Computed values

Calculations on InGeTe3 [P-31m] with r²SCAN yield a shear modulus of 12 GPa and a Young's modulus of 29 GPa.
Calculations on neodymium metaphosphate [C2221] with r²SCAN yield a shear modulus of 33 GPa and a Young's modulus of 86 GPa.
Calculations on PbAl2Te4 [P4/nbm] with r2SCAN+rVV10 yield a shear modulus of 17 GPa and a Young's modulus of 43 GPa.
With r²SCAN, we obtain for RuSi4P4 [P1] a shear modulus of 96 GPa and a Young's modulus of 231 GPa.
With r²SCAN, we obtain for TmTa3C4 [Cmmm] a shear modulus of 213 GPa and a Young's modulus of 512 GPa.
With r²SCAN, we obtain for TiMoC2 [P63/mmc] a shear modulus of 220 GPa and a Young's modulus of 535 GPa.
Calculations on Ti3AlC [Pm-3m] with r²SCAN yield a shear modulus of 109 GPa and a Young's modulus of 267 GPa. As measured, it has a shear modulus of 83.4 GPa (powder) and a Young's modulus of 208.9 GPa (powder).
Calculations on Nb13In3 [Amm2] with r²SCAN yield a shear modulus of 42 GPa and a Young's modulus of 116 GPa.
Calculations on Sc3As2Te [C2/m] with r²SCAN yield a shear modulus of 55 GPa and a Young's modulus of 135 GPa.
With r²SCAN, we obtain for La3NiSi3 [Imm2] a shear modulus of 34 GPa and a Young's modulus of 88 GPa.
Calculations on KPd2O3 [R-3m] with r²SCAN yield a shear modulus of 31 GPa and a Young's modulus of 81 GPa.
Calculations on ordered HgSn0.5Ge0.5As2 [I-4] with r2SCAN+rVV10 yield a shear modulus of 28 GPa and a Young's modulus of 72 GPa.
With r2SCAN+rVV10, we obtain for Sr3(BO3)P [P63/mmc] a shear modulus of 43 GPa and a Young's modulus of 104 GPa.
With r²SCAN, we obtain for Li3V4O12 [P1] a shear modulus of 38 GPa and a Young's modulus of 97 GPa.
With r²SCAN, we obtain for Co3Ni5 [P2/m] a shear modulus of 102 GPa and a Young's modulus of 265 GPa.
With r²SCAN, we obtain for CaB2C6 [Cmmm] a shear modulus of 84 GPa and a Young's modulus of 210 GPa.
With r²SCAN, we obtain for K2ZrO3 [Pnma] a shear modulus of 25 GPa and a Young's modulus of 64 GPa.
With r²SCAN, we obtain for Hf4CoPt [I422] a shear modulus of 25 GPa and a Young's modulus of 71 GPa.
With r2SCAN+rVV10, we obtain for La2UTc2 [C2/c] a shear modulus of 26 GPa and a Young's modulus of 69 GPa.
With GGA-PBEsol, we obtain for Nb4Cr2Si5 [Ibam] a shear modulus of 126 GPa and a Young's modulus of 315 GPa.
With r²SCAN, we obtain for Ta5Mo [P4/mmm] a shear modulus of 62 GPa and a Young's modulus of 170 GPa.
Calculations on AgCuZnSnTe4 [I-4] with r²SCAN yield a shear modulus of 19 GPa and a Young's modulus of 51 GPa.
With r²SCAN, we obtain for inverse trirutile Cr2WO6 [P42/mnm] a shear modulus of 114 GPa and a Young's modulus of 295 GPa.
With r²SCAN, we obtain for Li2Pr2Cu15 [R-3m] a shear modulus of 35 GPa and a Young's modulus of 94 GPa.
Calculations on TiMo2C2 [C2/c] with r²SCAN yield a shear modulus of 154 GPa and a Young's modulus of 381 GPa.
Calculations on potassium manganese phosphate [P-1] with r2SCAN+U yield a shear modulus of 17 GPa and a Young's modulus of 44 GPa.
Calculations on Sr2Ta5O9 [P4/mmm] with r²SCAN yield a shear modulus of 120 GPa and a Young's modulus of 304 GPa.
With r²SCAN, we obtain for Be2SnGeP4 [I-4] a shear modulus of 62 GPa and a Young's modulus of 149 GPa.
Calculations on HfZr3N4 [Pm-3m] with r²SCAN yield a shear modulus of 161 GPa and a Young's modulus of 403 GPa.
Calculations on ordered Mg0.25Cd0.75Se [P-43m] with r2SCAN+rVV10 yield a shear modulus of 15 GPa and a Young's modulus of 41 GPa.
Calculations on delafossite cuprous ferrite with r2SCAN+U+rVV10 yield a shear modulus of 49 GPa and a Young's modulus of 134 GPa.
Calculations on BaMg9Cd2 [I41/amd] with r²SCAN yield a shear modulus of 31 GPa and a Young's modulus of 73 GPa.